Simulation summary

[r2SCAN] alpha-B2O3 (P3121): high-frequency dielectric constant = 2.69, lowest optical phonon frequency at Γ = 123 cm-1, highest phonon frequency at Γ with the non-analytical term correction = 1592 cm-1
[a learned potential, on a structure that the potential relaxed and DFT didn't] trigonal KHf3AuBi4 intermetallic (P3m1, #156): mean atomic volume of the structure optimised with a machine-learned potential and not with DFT = 28.37 Å³/atom, MLIP formation energy (MLIP-relaxed structure, no DFT relaxation) = -0.205 eV atom⁻¹, energy relative to competing phases from a machine-learning potential, on a geometry optimized with the potential but not with DFT = 182 meV atom⁻¹
[r2SCAN] NaUTeO6 (C2/m): mean atomic volume = 17.9 Å³/atom
[r²SCAN+D4] triclinic NbS2Br2 (P-1, #2): average in-plane me* = 1.05 m_e
[r²SCAN+rVV10] rhombohedral sodium strontium arsenide Na4SrAs2 (R-3m, #166): calculated minimum vertical gap between the valence and conduction bands = 1.08 eV
[PBEsol] cubic sodium barium technetium hydride NaBa2TcH6 (Fm-3m, #225): ΔHf = -0.45 eV atom⁻¹
[r2SCAN] orthorhombic lithium nickel arsenide LiNiAs (Pnma, #62): flat-surface solar absorptance = 40 %, −ε1/ε2 at 633 nm = 0.51, reflectivity R(λ = 633 nm) = 56 %, visible light transmittance of a film 10 nm thick = 40 %, ΔR between polarizations at 633 nm = 21 points, ⟨ε2^inter⟩ (λ = 800–2500 nm) = 32.5
[r2SCAN] orthorhombic La3Au intermetallic (Cmcm, #63): volumetric mass density = 7.92 g/cm^3, energy relative to the most stable decomposition products = 13 meV atom⁻¹, cohesive energy per atom = 4.26 eV atom⁻¹, total density of states (TDOS) at EF = 1.06 per eV per atom
[r2SCAN] rhombohedral RbSn2(PO4)3 (R-3c, #167): mean atomic volume = 13.9 Å³/atom; vs observed: RbSn2(PO4)3 (R-3): volume = 13.39 Å³/atom (293 K, diffraction)
[r2SCAN] trigonal Ge2SbSeBr2 (P-3m1, #164): electron effective mass m* = 0.28 m_e
[PBEsol] orthorhombic Sr2Au9 intermetallic (Pmmm, #47), wavelength: 633, thickness: 10: minimum principal-axis plasma energy ħω_p,min = 3.17 eV, reflectivity R(λ = 633 nm) = 67 %, −ε1/ε2 at 633 nm = 0.80, L* value = 81, a* value = 4, yellowness (b*) = 8
[r²SCAN+D4] rhombohedral SbCO2I3 (R32, #155): volumetric mass density = 4.21 g/cm^3, energy relative to the most stable decomposition products = 134 meV atom⁻¹, total density of states (TDOS) at EF = 0.00 per eV per atom
[r²SCAN+rVV10] rhombohedral Nb6MoPd intermetallic (R-3m, #166): average 700–1350 nm optical absorption per particle volume for a small spherical nanoparticle in water = 2.7 μm² per μm³, average 400–700 nm optical absorption per particle volume for a small spherical nanoparticle in water = 11.7 μm² per μm³
[r2SCAN] Zn3NbN4 (P-43m): ΔHf = -0.33 eV atom⁻¹
[HSE06] triclinic vanadium oxide V2O5 (P1, #1): calculated energy band gap = 2.97 eV; vs observed: V2O5 (orthorhombic layered (Pmmn)): optical gap = 2.38 eV (optical reflectance)
[r²SCAN+rVV10] Zr2HS3Br3 (Cm): volumetric mass density = 3.78 g/cm^3, energy relative to the most stable decomposition products = 44 meV atom⁻¹, cohesive energy per atom = 4.50 eV atom⁻¹